Calculated properties

According to DFT-r2SCAN, NpCo2Al [Fm-3m] has a net magnetization of 0.4 μB/atom.

According to DFT-HSE06, Cs2TlF5 [P4/mmm] has a calculated minimum direct band gap of 5.04 eV.

At the DFT-r2SCAN level, BaCaTi2O6 [R3] shows an average volume per atom of 12 Å³ per atom.

At the DFT-r2SCAN level, MgSbO3(OH) [Pm] shows a shear modulus of elasticity of 92 GPa and an elastic modulus of 224 GPa.

At the DFT-r2SCAN level, caesium hexafluorocobaltate(IV) [Fm-3m] shows a net magnetization of 0.1 μB/atom.

According to r²SCAN+rVV10, NiIr2Zn5 [Pbam] has a shear modulus of elasticity of 72 GPa and an elastic modulus of 191 GPa.

According to PBEsol+DMFT at 600 K, paramagnetic, lanthanum vanadium trioxide [R-3m] (double counting: following, kelvin: 600) has an energy gap from paramagnetic DMFT of 0.0 eV, a maximum single-axis long-lived local moment of the paramagnetic phase from DMFT of 1.8 Bohr magnetons and a largest equal-time local moment along one axis in DMFT of 2.10 Bohr magnetons. In the lab, LaVO3 (perovskite, Pnma) shows an optical gap of 1.0 eV (approximate value).

At the r²SCAN+rVV10 level, LiCuNbBr7 [C2] shows a heat of formation of -1.0 eV/atom.

At the r²SCAN+rVV10 level, Cs2SnGeBr6 [Fm-3m] shows a ρ of 4.36 g cm⁻³, a signed distance to the hull of all other phases (positive above) of 20 meV/atom and an atomization energy per atom of 3.09 eV/atom.

At the DFT-PBEsol level, LiRuIn2 [Fm-3m] (compare: mixture) shows a GGA-PBEsol atomic volume of 16.58 Å³ per atom and a formation energy calculated with the PBEsol functional of -0.162 eV/atom. As measured, it has a volume of 16.69 Å³/atom (diffraction).

At the DFT-r2SCAN level, LiV2H6 [I4/mmm] shows an average volume per atom of 7 Å³ per atom.

At the DFT-r2SCAN level, PbTa2S3 [P-6m2] shows a heat of formation of -1.0 eV/atom.

According to r²SCAN+U, Sr4Sn3VO12 [P21] has a ρ of 6.11 g cm⁻³ and a signed distance to the hull of all other phases (positive above) of 24 meV/atom.

At the r²SCAN+rVV10 level, bismuth oxytelluride [I4/mmm] shows a heat of formation of -1.0 eV/atom.

According to r²SCAN+U, LiV4O8 [I-4m2] has an average volume per atom of 11 Å³ per atom.

According to r²SCAN+rVV10, YOs2Si2 [I4/mmm] has a calculated band gap of 0.0 eV.

At the r²SCAN+rVV10 level, Bi2Sb2Te3Se3 [R3m] shows a ρ of 6.86 g cm⁻³, a signed distance to the hull of all other phases (positive above) of 2 meV/atom and an atomization energy per atom of 2.92 eV/atom.

According to DFT-PBEsol, strontium molybdenum trioxide [Pm-3m] has a ρ of 6.24 g cm⁻³ and a Fermi-level density of states of 0.35 per eV per atom. In the lab, SrMoO3 (perovskite, Pm-3m) shows a density of 6.12 g/cm³ (from unit-cell volume).

According to DFT-r2SCAN, bismuth orthoborate [R-3c] has a ρ of 6.81 g cm⁻³, a signed distance to the hull of all other phases (positive above) of 16 meV/atom and an atomization energy per atom of 5.34 eV/atom.

According to DFT-r2SCAN, KCuMnSe2 [I-4m2] has a net magnetization of 0.0 μB/atom.

At the DFT-r2SCAN level, LuTl3 [Pm-3m] shows an average volume per atom of 26 Å³ per atom. In the lab, LuTl3 (Pm-3m) shows a volume of 24.94 Å³/atom (diffraction).

According to r²SCAN+rVV10, RaBaPb [Pm] has a ρ of 6.84 g cm⁻³, a signed distance to the hull of all other phases (positive above) of 28 meV/atom and an atomization energy per atom of 3.00 eV/atom.

According to DFT-PBE, Ti4ON4 [I4/m] (no spin) has a heat of formation of -1.8 eV/atom.

At the DFT-r2SCAN level, K2Ag2F9 [C2/m] shows a maximum local moment m_max of 0.38 Bohr magnetons, a net magnetization of 0.00 T and an E(lowest non-FM order) − E(FM) of -1 meV per magnetic atom.

At the r²SCAN+D4 level, H3PO2 [Cmc21] shows a net magnetization of 0.0 μB/atom.

According to DFT-r2SCAN, RbPd4As2 [R-3m] has a ρ of 7.27 g cm⁻³, an atomization energy per atom of 3.63 eV/atom and a Fermi-level density of states of 0.754 per eV per atom.

According to DFT-r2SCAN, LiMn2F6 [P42nm] has a net magnetization of 0.0 μB/atom.

According to DFT-PBE, Cd2PCl2 [P21/c] has a heat of formation of -0.7 eV/atom.

According to HSE06+D3, yttrium oxide fluoride [R-3m] (without spin polarization) has a heat of formation of -4.1 eV/atom.

At the DFT-PBEsol level, PaAs2 [P4/nmm] shows an average volume per atom of 21 Å³ per atom. Experiment gives PaAs2 (P4/nmm) a volume of 21.33 Å³/atom (diffraction).

According to DFT-HSE06, defect chalcopyrite CdIn2Te4 [I-4] has a calculated minimum direct band gap of 1.66 eV. Experimentally, it has a smallest direct gap of 1.25 eV (293 K, unpolarized, optical absorption).

At the DFT-r2SCAN level, bismuth vanadium tetraoxide [P21/m] shows a B_0 of 36 GPa. Experiment gives BiVO4 (C2/c) a bulk modulus of 150 GPa.